DFT results

Within r²SCAN+rVV10, c-Si is found to have a volume of 20 Å3/atom. In experiments on Si (Fd-3m), the volume is 20.02 Å³/atom (diffraction).
rock-salt PbSe (Fm-3m) (+2.25% biaxial strain in the (001) plane, other dimensions held) was studied in PBEsol, where its mean distance to the closest neighbouring atom equals 3.052 angstrom, its min. Pb–1NN distance equals 3.052 angstrom and its maximum distance from Pb to its first-shell neighbors equals 3.120 angstrom.
Within PBEsol, tetragonal Pt$_{2}$Si (-1% (001) biaxial strain) is found to have a resistivity–mean free path product in the basal plane of 16.89 10⁻¹⁶ Ω m², a ρλ along the c-axis of 6.291 10⁻¹⁶ Ω m², a strain-induced change in total energy of 3.512 meV per atom and an average in-plane stress (σ$_{xx}$ + σ$_{yy}$)/2 (tensile > 0) of -3.710 GPa.
cubic Mg$_{2}$Sn (under 1.5 GPa) was studied in PET-OMAD-S (machine-learned potential) (remark: without LO-TO splitting), where its highest-frequency Γ mode without LO–TO splitting equals 220 cm-1. In experiments on Mg2Sn (antifluorite, Fm-3m) at ambient pressure, the highest zone-centre phonon is 221 cm⁻¹ (ceramic, 300 K, Raman spectroscopy).
c-BN was studied in rev-vdW-DF2, where its polycrystalline longitudinal elastic wave velocity v$_{l}$ equals 15.97 km/s, its transverse acoustic velocity v$_{T}$ in polycrystalline form equals 10.51 km/s and its elastic-constant Debye temperature T$_{D}$ equals 1892 K. Measurements on BN (F-43m) find a longitudinal speed of sound of 16000 m/s (zinc blende, orientational average, inelastic X-ray scattering), a transverse speed of sound of 11200 m/s (zinc blende, orientational average, inelastic X-ray scattering) and a Debye temperature of 1700 K (zincblende).
rock-salt SrSe (#225) (shear strain of +4.5% between the [001] and [110] directions) was studied in GW (G0W0 from PBEsol), where its computed lowest direct band-gap energy E$_{dir}$ equals 3.950 eV. Measurements on unstrained SrSe (NaCl structure, Fm-3m) find a smallest direct gap of 4.47 eV (2 K, at X).
rock-salt BaSe (Fm-3m) (+0.75% biaxial strain in the (001) plane) was studied in PBEsol, where its computed E$_{gap}$ equals 1.8 eV. As measured, unstrained BaSe (Fm-3m) has a band gap of 3.58 eV.
zinc-blende ZnS was studied in HSE06@PBE, where its computed lowest direct band-gap energy E$_{dir}$ equals 3.401 eV. Experiment gives it a band gap of 3.7 eV (295 K, optical transmission).
Within LDA, Y$_{2}$C (#166) is found to have a computed E$_{gap}$ of 0.0 eV. Measurements on Y2C (R-3m) find a band gap of 0 eV (metallic, no gap).
hcp Sc (#194) (-1.5% uniaxial strain parallel to [0001]) was studied in PBEsol (remark: without LO-TO splitting), where its highest-frequency Γ mode without LO–TO splitting equals 248 cm-1. As measured, unstrained Sc (P63/mmc) has a highest zone-centre phonon of 230.5 cm⁻¹ (inelastic neutron scattering).
Within PBEsol, β-LiAl (Fd-3m) is found to have an a-axis lattice constant of 6.320 angstrom, a density ρ of 1.785 g/cm³ and a mean distance to the closest neighbouring atom of 2.737 angstrom. In the lab, LiAl (Fd-3m) shows a = 6.38 Å (δ, precipitate in Al-Li alloys) and a density of 1.725 g/cm³ (δ, cubic).
zinc-blende BeS (#216) (+0.8% uniaxial strain parallel to [111]) was studied in LDA, where its volume equals 14 Å3/atom.